{"formula": "gallium(III) arsenide", "experiment": "band gap = 1.4 eV (cubic, 298 K)", "xc": "TASK", "calculated Eg [eV]": 1.63}
{"formula": "KH2PO3S", "sg": "Cm", "xc": "DD-RSH-CAM", "calculated Eg [eV]": 8.15}
{"formula": "Mg4MnTe4Se", "sg": "I-4", "xc": "DFT-HSE06", "calculated Eg [eV]": 3.20}
{"formula": "CsLuS2", "sg": "P6_3/mmc", "xc": "DFT-HSE06", "calculated Eg [eV]": 3.09}
{"formula": "GaGe2As", "sg": "I-42d", "xc": "DFT-HSE06", "calculated Eg [eV]": 0.64}
{"formula": "LuCu3S3", "sg": "R-3", "experiment": "LuCu3S3 (trigonal, P-3): band gap = 1.5 eV (thermal gap from conductivity)", "xc": "DFT-r2SCAN", "calculated Eg [eV]": 1.70}
{"formula": "In4Sb3As", "sg": "P-43m", "xc": "DFT-HSE06", "remark": "without spin-orbit coupling", "calculated Eg [eV]": 0.23}
{"formula": "Mg6Rh5", "sg": "I4/mmm", "xc": "DFT-r2SCAN", "calculated Eg [eV]": 0.00}
{"formula": "NaMn2Ge2", "sg": "I4/mmm", "xc": "DFT-r2SCAN", "calculated Eg [eV]": 0.00}
{"formula": "FeSb3O7", "sg": "C2221", "xc": "DFT-r2SCAN", "calculated Eg [eV]": 0.16}
{"formula": "Zn4Ta2O9", "sg": "P-3c1", "xc": "G0W0 with spin-orbit coupling", "calculated Eg [eV]": 5.19}
{"formula": "NaSrZrSbO6", "sg": "F-43m", "xc": "DFT-HSE06", "calculated Eg [eV]": 5.47}
{"formula": "Ba5Ga6O14", "sg": "Cmc2_1", "xc": "an optimally tuned hybrid with spin-orbit coupling", "calculated Eg [eV]": 5.54}
{"formula": "MnPt7Ge2", "sg": "I4/mmm", "xc": "DFT-r2SCAN", "calculated Eg [eV]": 0.00}
{"formula": "pseudowollastonite-type SrGeO3", "sg": "C2/c", "experiment": "band gap = 5.2 eV (optical transmission)", "xc": "DFT-HSE06", "calculated Eg [eV]": 5.32}
{"formula": "BaZnMoF7", "sg": "P2_1/c", "xc": "DFT-HSE06", "calculated Eg [eV]": 4.49}